At the r2SCAN level, Al2InScN4 (P4/mmm, No. 123) shows a calculated smallest direct gap of 1.464 eV.
At the PBE level, AlGaAs2 (P3m1, No. 156) (-2.4% (0001) biaxial strain, out-of-plane dimension fixed) shows a calculated smallest direct gap of 1.008 eV.
At the HSE06@PBE level, ZrHfBa2O6 (P4/mmm, No. 123) (in the unit cell of Sr2HfZrO6) shows a calculated smallest direct gap of 5.419 eV.
At the PBE0@PBE level, thortveitite-type cadmium pyroarsenate (C2/m, No. 12) shows a calculated smallest direct gap of 4.622 eV.
At the HSE06@PBE level, a sheet of GaGe2SbS5 shows a calculated smallest direct gap of 1.067 eV.
According to HSE06@PBE, Zn4S3Se (P3m1, No. 156) (biaxially strained by +1% in the (0001) plane) has a calculated smallest direct gap of 2.727 eV.
According to rSCAN, CaLiP (P-62m, No. 189) (biaxially strained by +1% in the (0001) plane) has a calculated smallest direct gap of 1.748 eV.
According to GW (G0W0 from PBEsol), Zn3MgO4 (Cm, No. 8) (biaxially strained by +4.5% in the (001) plane) has a calculated smallest direct gap of 2.292 eV. As measured, Zn3MgO4 (alloy, P63mc) has a band gap of 3.83 eV (film, optical absorption).
At the GW (G0W0 from PBE) level, SiSn (P3m1, No. 156) (remark: doubtful: the step to a band edge, which was taken from another method's bands, may not hold here) shows a calculated smallest direct gap of 0.803 eV.
According to HSE06@PBE, AlGaAsSb (R3m, No. 160) (uniaxial strain ∥ [0001]: +1%) has a calculated smallest direct gap of 0.990 eV.
At the PBEsol level, NbTaO5 (Pmn21, No. 31) (uniaxial strain ∥ [001]: +1.5%) shows a calculated smallest direct gap of 2.869 eV.
According to HSE06, NaBiSeTe (P3m1) has a calculated smallest direct gap of 1.197 eV.
According to GW (G0W0 from PBEsol), Ge2STe (Cm, No. 8) (uniaxial strain ∥ [010]: -3%) has a calculated smallest direct gap of 0.505 eV.
According to HSE06@PBE, SnSiO4 (I-4, No. 82) (biaxially strained by +0.5% in the (110) plane) has a calculated smallest direct gap of 5.337 eV.
At the LDA level, an atomically thin sheet of Ge2PBr shows a calculated smallest direct gap of 1.228 eV.
According to HSEsol, tetragonal PbTiO3 (P4mm) (+2.4% biaxial strain in the (001) plane) has a calculated smallest direct gap of 2.982 eV.